DFT results

Ni2 Sc1 Zr1 in Amm2 by DFT (r2SCAN) => lattice parameter along the a axis 4.177 Å, lattice constant b 3.306 Å, unit cell dimension c 9.494 Å, calculated density 6.424 g/cc, ⟨d_NN⟩ 2.617 Å
Co1 Cu4 Ni1 in P4/mmm by DFT (r2SCAN) => lattice parameter along the a axis 2.477 Å, unit cell dimension c 10.92 Å, calculated density 9.218 g/cc, ⟨d_NN⟩ 2.477 Å
ferroelectric lithium niobate in R3c by DFT-PBEsol => lattice parameter along the a axis 5.133 Å, unit cell dimension c 13.81 Å, calculated density 4.673 g/cc, ⟨d_NN⟩ 1.917 Å, average distance between Nb and its 6 nearest neighbours 1.997 Å [experiment: a = 5.15, c = 13.865 Å (diffraction), density = 4.6 g/cm³]
K1 Sc1 Se1 Te1 in R3m by DFT (r2SCAN) => lattice parameter along the a axis 4.146 Å, unit cell dimension c 23.61 Å, calculated density 4.120 g/cc, ⟨d_NN⟩ 2.945 Å
SrAg5 in P6/mmm, -3% biaxial strain in the (11-20) plane by DFT (r2SCAN) => lattice parameter along the a axis 5.619 Å, unit cell dimension c 4.488 Å, calculated density 8.214 g/cc, ⟨d_NN⟩ 2.841 Å, shortest center-to-vertex distance in the Ag coordination polyhedron 2.751 Å, first-shell Ag bond distance (max.) 2.955 Å [experiment: unstrained SrAg5 (P6/mmm): a = 5.675, c = 4.619 Å (diffraction); unstrained SrAg5 (hexagonal, P6/mmm): density = 8.16 g/cm³]
Mg1 S3 Te2 Zn4 in Imm2, under uniaxial strain of -2% in the [100] direction by DFT (r2SCAN) => lattice parameter along the a axis 3.974 Å, lattice constant b 4.083 Å, unit cell dimension c 28.91 Å, calculated density 4.511 g/cc, ⟨d_NN⟩ 2.428 Å, shortest center-to-vertex distance in the Te coordination polyhedron 2.593 Å
CoSi2 in I4/mcm, at 4.5 GPa by DFT (r2SCAN) => lattice parameter along the a axis 5.396 Å, unit cell dimension c 4.766 Å, calculated density 5.509 g/cc, ⟨d_NN⟩ 2.355 Å, shortest center-to-vertex distance in the Si coordination polyhedron 2.355 Å, first-shell Si bond distance (max.) 2.419 Å [experiment: CoSi2 (fluorite, Fm-3m) at ambient pressure: density = 4.94 g/cm³ (pycnometry)]
Mo1 Nb1 Rh1 Ta1 in P4mm by DFT (r2SCAN) => lattice parameter along the a axis 3.216 Å, unit cell dimension c 6.304 Å, calculated density 12.04 g/cc, ⟨d_NN⟩ 2.752 Å
F1 H3 K4 in I4/mmm, external pressure of 6 GPa by DFT (r2SCAN) => lattice parameter along the a axis 5.164 Å, unit cell dimension c 10.35 Å, calculated density 2.147 g/cc, ⟨d_NN⟩ 2.569 Å, shortest center-to-vertex distance in the H coordination polyhedron 2.582 Å, first-shell H bond distance (max.) 2.628 Å
Al5 As1 Ga1 P5 in Cm, biaxial ε_∥ = +2%, (001) plane by DFT (r2SCAN) => lattice parameter along the a axis 17.30 Å, lattice constant b 3.975 Å, unit cell dimension c 7.722 Å, calculated density 2.795 g/cc, ⟨d_NN⟩ 2.387 Å, shortest center-to-vertex distance in the As coordination polyhedron 2.442 Å
Al5 Ga1 N4 P2 in P3m1, external pressure of 1.5 GPa by DFT (r2SCAN) => lattice parameter along the a axis 3.327 Å, unit cell dimension c 16.46 Å, calculated density 3.394 g/cc, ⟨d_NN⟩ 1.972 Å, shortest center-to-vertex distance in the Ga coordination polyhedron 1.973 Å, first-shell Ga bond distance (max.) 2.197 Å
kesterite Ag2ZnSiS4 by hybrid DFT (HSE06) => lattice parameter along the a axis 5.721 Å, unit cell dimension c 10.30 Å, calculated density 4.308 g/cc, ⟨d_NN⟩ 2.273 Å, shortest center-to-vertex distance in the Ag coordination polyhedron 2.552 Å, first-shell Ag bond distance (max.) 2.602 Å [experiment: Ag2ZnSiS4 (monoclinic, Pc): density = 4.366 g/cm³ (calculated from X-ray cell)]
wolframite-type magnesium tungstate, biaxial ε_∥ = -1%, (001) plane by hybrid DFT (HSE06) => lattice parameter along the a axis 4.644 Å, lattice constant b 5.628 Å, unit cell dimension c 4.951 Å, calculated density 6.986 g/cc, ⟨d_NN⟩ 1.863 Å, shortest center-to-vertex distance in the O coordination polyhedron 1.779 Å [experiment: MgWO4 (P2/c): a = 4.688 Å (single crystal, 293 K, single-crystal X-ray diffraction, on the paper's own axes); unstrained MgWO4 (P2/c): density = 6.89 g/cm³]
MgTl2SiTe4 in I-42m by hybrid DFT (HSE06) => lattice parameter along the a axis 8.587 Å, unit cell dimension c 7.022 Å, calculated density 6.231 g/cc, ⟨d_NN⟩ 2.812 Å
germanium, external pressure of 3 GPa by DFT (r2SCAN) => lattice parameter along the a axis 5.603 Å, calculated density 5.486 g/cc, ⟨d_NN⟩ 2.426 Å, shortest center-to-vertex distance in the Ge coordination polyhedron 2.426 Å, first-shell Ge bond distance (max.) 2.426 Å, change in cell volume -3.767 % [experiment: Ge (cubic, Fd-3m) at ambient pressure: a = 5.658 Å; Ge (diamond cubic, Fd-3m) at ambient pressure: density = 5.35 g/cm³ (given as specific gravity)]
As1 Cl1 Se1 in P3m1, external pressure of 4 GPa by HSE06+D3 => lattice parameter along the a axis 3.620 Å, unit cell dimension c 5.710 Å, calculated density 4.852 g/cc, ⟨d_NN⟩ 2.582 Å, shortest center-to-vertex distance in the Se coordination polyhedron 2.537 Å, first-shell Se bond distance (max.) 2.537 Å